| compound | space group | case | expt. | theory | remark | result |
|---|---|---|---|---|---|---|
| Mg2TeSe | P-4m2 | - | - | PBEsol | doubtful: it includes the strain energy of another functional's geometry | enthalpy of mixing ΔH_mix from the F4̄3m end members MgTe and MgSe 17.68 meV per atom |
| Sb₄SSe₂Te₃ | #8 | two-dimensional crystal, 1 layer | - | PET-MAD-S 1.6+D3(BJ) (machine-learned potential) | - | formation energy per atom -0.17 eV/atom |
| Mg₂SSe(112̄0) surface | #156 | 8.3 Å film | - | PET-OMAD-S (machine-learned potential) | - | surface energy γ 0.49 J/m² |
| Al₂PAs(112̄0) surface | #160 | 7.9 Å film | - | r2SCAN | doubtful: it includes the strain energy of another functional's geometry | surface energy γ 0.93 J/m² |
| In₃Al₂GaS₂Se₄ | #8 | - | - | PBE+D3(BJ) | - | crystal density 4.569 g/cm^3; average distance from each atom to its closest neighbor 2.494 Å; cell parameter a 16.42 Å; unit-cell parameter b 3.819 Å; unit cell dimension c 11.98 Å; lattice angle β of the conventional cell 124.9 deg |
| bcc molybdenum(111) surface | - | 12.8 Å film | - | PBEsol | - | density of states within about 0.2 eV of the Fermi energy 0.860 states/eV per atom |
| W₂Mo(010) surface | #69 | 4.5 Å film | - | PET-OMat-S (machine-learned potential) | - | surface energy γ 2.91 J/m² |
| SrAl₄ | #139 | - | - | WC | - | density of states within about 0.4 eV of the Fermi energy 0.291 states/eV per atom |
| BaScO₂I | #63 | neutral iodine vacancy defect, 30-atom cell | - | PBEsol | - | average displacement of first-nearest-neighbor atoms away from the defect site -0.020 Å; max. displacement of host atoms 0.156 Å |
| Zn6S2Se3Te | Pm | neutral Zn vacancy (site 1 of 6), 24-atom cell, from the pure elements | - | LDA | doubtful: it includes the strain energy of another functional's geometry | ΔEf 2.78 eV |
| Zr₂CoP(010) surface | #11 | 3.6 Å film | - | LDA | - | vacuum work function 3.78 eV |
| Heusler FeCo2In | Fm-3m | (110) surface, 4.2 Å film | - | PBEsol | - | average distance from each atom to its closest neighbor 2.416 Å; film thickness t from the outermost nuclear positions 2.974 Å; minimum distance between any two atoms 2.331 Å |
| Si | P43212 | - | Si (Fd-3m): volume = 20.02 Å³/atom (diffraction) | PET-MAD-S 1.6 (machine-learned potential) | - | mean atomic volume 18.4 A^3/atom |
| CaBe2Ge2-type LaNi₂As₂(100) surface | - | 4.2 Å film | - | PBEsol | - | vacuum work function 4.03 eV |
| A15 Mo₃Al | #223 | neutral aluminum vacancy defect, 32-atom cell, Mo-rich | - | PBE | doubtful: it includes the strain energy of another functional's geometry | ΔEf 2.53 eV |
| W6Mo | R-3 | (11-20) surface, 6.0 Å film | - | MS2 | - | vacuum work function 4.53 eV |
| Ga3AlO6 | R3 | neutral Ga vacancy (site 1 of 3), 40-atom cell, from the pure elements | - | PBE | - | ΔEf 8.45 eV |
| titanium aluminide (TiAl) | #38 | - | - | EAM (force field) | doubtful: it relaxed to a cell whose proportions differ from the given one's by over 8% | mean atomic volume 17.0 A^3/atom |
| AuCd-type MoPt(100) surface | - | 9.0 Å film | - | PBE | - | vacuum work function 5.13 eV |
| WAlN₂(112̄0) surface | #156 | 5.9 Å film | - | PBEsol | - | electron affinity χ 3.56 eV |
| MoPAs | Cmc21 | (010) surface, 17.3 Å film | - | r2SCAN | - | vacuum work function 4.88 eV |
| TaMnSi | #157 | - | - | PBEsol | - | cell parameter a 6.342 Å; unit cell dimension c 3.459 Å |
| Ta₂Co | #140 | cobalt-site iron, under -1% of biaxial strain in the (001) plane, 25% Fe | - | optB88-vdW | - | density of states within about 0.4 eV of the Fermi energy 0.970 states/eV per atom |
| W₂SSe₃ | #11 | - | - | PBE+D3(BJ) | - | mean atomic volume 19.3 A^3/atom |
| WTi₃C₄ | #166 | carbon-site boron (next to 3 Ti and 3 W), 1 in 16 | - | PBEsol | - | cell parameter a 3.046 Å; unit cell dimension c 29.95 Å; avg. dopant–NN distance (6 neighbors) 2.185 Å; per-atom volume change ΔV/V0 0.517 % |
| LiMg₂ | #155 | - | - | PBE | - | density of states within about 0.2 eV of the Fermi energy 0.448 states/eV per atom |
| tetragonal SrC2 | I4/mmm | neutral C vacancy, 24-atom cell | - | PBE | doubtful | highest spin magnetic moment among all atomic sites 0.478 Bohr magnetons |
| BaSrPt₂Sb₆(110) surface | #38 | 10.6 Å film | - | r2SCAN | - | vacuum work function 3.80 eV |
| CeOs4P12 | Im-3 | Ge substituting for P, 1 in 24 | - | PBE | - | theoretical energy separation between the highest filled and lowest empty states 0.000 eV |
| CdZnO₂ | #31 | neutral copper interstitial defect, 32-atom cell, from the pure elements | - | SevenNet-l3i5 (machine-learned potential) | - | ΔEf 1.76 eV |
| SnSi3S4Se4 | - | sheet | - | r2SCAN | - | harmonic mean of the directional hole effective masses 0.401 m0; in-plane ⟨Y2D⟩ 92.20 N/m |
| MgZnO₂ | #115 | zinc-site aluminum, 1 in 8 | - | PBE | doubtful | substitution energy -2.47 eV |